formula & symmetry & case & theory & remark & result & measured \\
\hline
pyrite-type PtAs$_2$ & - & point defect Rh$_\text{Pt}$, site fraction 1/8 & PBE & - & length of lattice vector a 6.050 Å; average distance from the dopant site to its 6 nearest neighbors 2.484 Å; per-atom volume change ΔV/V$_0$ -0.405 % & - \\
B3 HfN & - & point defect Nb$_\text{Hf}$, site fraction 1/16 & PBE & - & length of lattice vector a 4.898 Å; average distance from the dopant site to its 4 nearest neighbors 2.114 Å; per-atom volume change ΔV/V$_0$ -0.558 % & - \\
beta-Bi$_2$Ti$_4$O$_{11}$ & - & point defect Si$_\text{Bi}$, site fraction 1/4 & PBE & - & total spin moment per cell 1 Bohr magnetons; maximum spin magnetic moment on a single atom 0.104 Bohr magnetons & - \\
zinc-blende GeC & - & point defect P$_\text{Ge}$, site fraction 1/16 & PBEsol+D3(BJ) & doubtful & total spin moment per cell 0.000 Bohr magnetons; maximum spin magnetic moment on a single atom 0.000 Bohr magnetons & - \\
IrPd & R-3m & (10-11) surface, 4.8 Å film & PBE & - & electron work function 5.19 eV & - \\
WMoSe4 & P-6m2 & Sc substituting for W, 1 in 4 & rev-vdW-DF2 & - & length of lattice vector a 3.348 Å; lattice constant c 12.92 Å; average distance from the dopant site to its 6 nearest neighbors 2.619 Å; per-atom volume change ΔV/V$_0$ 1.743 % & - \\
MnFeNi$_2$ & P4/mmm & point defect Cu$_\text{Ni}$, 25% Cu-doped & PBE & - & maximum spin magnetic moment on a single atom 3.326 Bohr magnetons & - \\
ordered GaTe$_{0.5}$Se$_{0.5}$ & P3m1 & nanosheet, 4 monolayers & PBE+D3(BJ) & - & calculated bandgap energy 0.67 eV & GaTe0.5Se0.5 (alloy, monoclinic, C2/m): band gap = 1.8 eV (nanostructure, photoluminescence) \\
MnPS$_3$ & C2/m & neutral point defect V$_\text{Mn}$, 30 atoms per supercell & vdW-DF & - & total spin moment per cell 3 Bohr magnetons; maximum spin magnetic moment on a single atom 4.372 Bohr magnetons & - \\
cubic Cs$_3$AlF$_6$ & - & neutral point defect V$_\text{Al}$, 40 atoms per supercell & PBE & - & calculated widest DOS gap near the Fermi level E$_F$ 5.876 eV; calculated highest occupied to lowest unoccupied eigenvalue gap 0.110 eV & - \\
MgCdHgTe3 & Imm2 & (010) surface, 6.9 Å film & PET-OMAD-S (machine-learned potential) & - & surface energy γ 0.27 J m-2 & - \\
KYS$_2$ & R$\bar{3}$m & - & revPBE & - & calculated minimum direct band gap 3.112 eV & - \\
RuCoNi & P2$_1$/m & (010) slab, thickness t = 5.1 Å & vdW-DF & doubtful: it includes the strain energy of another functional's geometry & surface energy γ 2.46 J m-2 & - \\
claudetite (As$_2$O$_3$) & - & nanosheet, 2 monolayers & HSE06@PBE & - & calculated minimum direct band gap 5.348 eV & bulk As2O3 (monoclinic, P21/c): band gap = 4.0 eV \\
Na3VO4 & I-42m & neutral V vacancy, 32-atom cell & PBEsol & - & total spin moment per cell 1 Bohr magnetons; maximum spin magnetic moment on a single atom 0.177 Bohr magnetons & - \\
AgBiOCl$_2$ & Cmcm & nanosheet, 2 monolayers & rev-vdW-DF2 & doubtful: the cells may differ in a second way, such as a distortion that only some of them made, so their differences needn't come from the stated change & CBM depth below vacuum 4.21 eV & - \\
ordered Si$_{2.5}$Ge$_{0.5}$N$_4$ & Pm & neutral point defect V$_\text{N}$ (site 2 of 8), 28-site supercell, all Δμ = 0 relative to the elemental phases & LDA & doubtful: it includes the strain energy of another functional's geometry & defect formation enthalpy ΔH$_f$ 5.95 eV & - \\
InGa$_2$PAs$_2$ & P3m1 & - & PET-OMAD-S+D3(BJ) (machine-learned potential) & - & atomic volume 22.9 Å^3/atom & - \\
TiSi & - & thin (100)-oriented layer, ca. 7 Å thick, outermost titanium exchanged for zirconium & PBE & - & density of electronic states g(E) within roughly 0.2 eV on either side of the Fermi level 0.585 states/eV per atom & - \\
BiSbI$_6$ & R3 & nanosheet, 3 monolayers & PBE+D3(BJ) & doubtful & reciprocal of the direction-averaged inverse hole effective mass 1.838 m₀ & - \\
Pd$_3$Pt$_2$NiSi$_3$ & Pm & - & PBEsol & - & ΔE$_f$ -0.73 eV/atom & - \\
Al5PAs4 & R3m & neutral P-on-As antisite (site 3 of 4), 40-atom cell & PBEsol & - & average nearest-neighbor outward relaxation at the defect site -0.057 Å; maximum displacement of a host atom from its unrelaxed position 0.071 Å & - \\
WMoSSe$_3$ & P3m1 & neutral point defect Mo$_\text{Se}$ (site 3 of 6), 36-site supercell, all Δμ = 0 relative to the elemental phases & rev-vdW-DF2 & - & defect formation enthalpy ΔH$_f$ 4.68 eV & - \\
Sr$_3$ZrTi$_2$O$_9$ & P$\bar{3}$m1 & - & PBEsol & - & effective mass of electrons 0.57 m₀ & - \\